First-principles data

Co5Ir2 (space group R-3m) | PBEsol | magnetic moment per atom 1.22 μB per atom
MnPd8 (space group I4/mmm), (110) surface, 11.6 Å thin film | mBEEF | magnetic moment per atom 0.76 μB per atom
NiGeO3 (space group R-3), (0001) surface, 9.1 Å film | r²SCAN | magnetic moment per atom 0.40 μB per atom
CoFeZn, (110)-oriented film, ca. 10 Å thick | PBEsol | magnetic moment per atom 1.27 μB per atom
iron arsenide, (001)-oriented film, approximately 9 Å thick, with Bi on the outermost As sites | HISS | magnetic moment per atom 1.16 μB per atom
LaNbMnGe2 (space group I-4m2), (100) surface, 8.1 Å film | BEEF-vdW | magnetic moment per atom 0.37 μB per atom
Fe8Si (space group I4/mmm), (110) surface, 10.3 Å film | PBEsol | magnetic moment per atom 2.00 μB per atom
L21 AlCo2Ta | r2SCAN+SOC | magnetic moment per atom 0.50 μB per atom; vs observed: saturation moment per atom = 0.375 μB
diiron carbide (space group Pbcm), (010) surface, 4.9 Å thin film | GAM | magnetic moment per atom 1.41 μB per atom
CrMnO8Sb2 (space group Cmmm), (010) surface, 9.9 Å thin film | r²SCAN (remark: not the ground state) | magnetic moment per atom 0.58 μB per atom
GeMn2Rh3, (010)-oriented film, thickness t ≈ 13 Å (ordered-cell indices) | r²SCAN | magnetic moment per atom 1.55 μB per atom
O3SmV (space group Pnma) | MS-PBEl (remark: doubtful) | magnetic moment per atom 0.78 μB per atom
FeIr3Zn2 (space group Cmmm), (010) surface, 12.7 Å film | r²SCAN | magnetic moment per atom 0.72 μB per atom
NbO4V (space group C2/m), (001) surface, 12.5 Å thin film | PBEsol | magnetic moment per atom 0.33 μB per atom
Fe3Ni2Pt5 (space group P2/m) | BEEF-vdW | magnetic moment per atom 1.24 μB per atom
HfMnIrRh (space group F-43m), (110) surface, 4.4 Å film | HSE06 | magnetic moment per atom 1.18 μB per atom
Ni5PdPt4 (space group P4/mmm), (101) surface, 10.6 Å thin film | PBEsol | magnetic moment per atom 0.52 μB per atom
Pd2Ni, (001) film, about 12 Å thick ({110} on the underlying cubic axes), with Pt for the outermost Pd | PBEsol | magnetic moment per atom 0.55 μB per atom
CoAu5, (101) film, about 11 Å thick ({331} on the underlying cubic axes) | HSE12 | magnetic moment per atom 0.37 μB per atom
PaCl4, (001) film, about 8 Å thick, with Br for the outermost Cl | PBEsol | magnetic moment per atom 0.20 μB per atom
Cr2O6Re (space group P4_2/mnm), (001) surface, 9.0 Å thin film | r2SCAN+rVV10 | magnetic moment per atom 0.78 μB per atom
Mn2Pd3Au6 (space group C2/m) | r²SCAN | magnetic moment per atom 0.81 μB per atom
Ni5V, (110)-oriented film, film thickness ~9 Å, {311}-oriented with respect to the parent cubic axes, Co in place of the outermost Ni | PBEsol (remark: doubtful) | magnetic moment per atom 0.31 μB per atom
Co4IrRu (space group Amm2), (010) surface, 7.8 Å thin film | HSE06 (remark: doubtful: the cells may be in different spin or electronic states, so their differences needn't come from the stated change) | magnetic moment per atom 1.53 μB per atom
Cu2F8Zr (space group I422), (101) surface, 4.7 Å thin film | r2SCAN+D3(BJ)-ATM | magnetic moment per atom 0.18 μB per atom
As4Mn7 (space group P-6m2) | PBEsol | magnetic moment per atom 1.45 μB per atom
Ge2Mn2Zr, (100)-oriented film, thickness t ≈ 8 Å (ordered-cell indices) | AM05 | magnetic moment per atom 0.82 μB per atom
β-bismuth ferrite (space group Pnma), (100) surface, 5.5 Å thin film | r²SCAN (remark: not the ground state) | magnetic moment per atom 1.00 μB per atom
MnPt6Zn5 (space group Cmmm), (010) surface, 18.1 Å film | HSE06 (remark: not the ground state) | magnetic moment per atom 0.39 μB per atom
lanthanum cobaltite (space group Pnma), (001) surface, 8.1 Å thin film | HSE06 | magnetic moment per atom 0.40 μB per atom
AuCNi3 (space group R-3m) | optPBE-vdW | magnetic moment per atom 0.12 μB per atom
Au4Nb, (0001)-oriented film, film thickness ~12 Å, {111}-oriented with respect to the parent cubic axes, Ni in place of the outermost Au | PBEsol (remark: doubtful) | magnetic moment per atom 0.23 μB per atom